Calculated properties

Within r2SCAN, ordered HgSe0.8Te0.2 [R3m] is found to have a V/N of 30.7 Å³ per atom.

Within r2SCAN, KCaCO3F [P-6m2] is found to have a V/N of 14.3 Å³ per atom. When it is measured, the volume is 14.34 Å³/atom (295 K, diffraction).

Within MACE-MPA-0+D3(BJ) (machine-learned potential), Ba4Tl3InAs4 [Cm] is found to have a V/N of 33.0 Å³ per atom.

Within PBEsol, Ti6CN5 [P-31m] is found to have a V/N of 9.4 Å³ per atom.

Ru5Al [P-6m2] was studied in MACE-MPA-0 (machine-learned potential), where its V/N equals 13.9 Å³ per atom.

BeTe [P42/mnm] was studied in SevenNet-0 (machine-learned potential), where its V/N equals 23.8 Å³ per atom.

Within SevenNet-l3i5 (machine-learned potential), Ba3Y4O9 [R3] is found to have a V/N of 17.6 Å³ per atom.

BaTa2As2O11 [R-3m] was studied in r2SCAN, where its V/N equals 15.6 Å³ per atom.

InSe [C2/m] was studied in HSE06+D3(BJ), where its V/N equals 28.3 Å³ per atom.

Bi4O4TeS [Cmmm] was studied in r2SCAN, where its V/N equals 19.1 Å³ per atom.

Within LDA, ZrTi2AgN [P4/mmm] (+2% uniaxial strain along [110]) is found to have a V/N of 14.8 Å³ per atom.

CdSiN2 [I-42d] was studied in PET-MAD-S 1.6+D3(BJ) (machine-learned potential), where its V/N equals 11.6 Å³ per atom.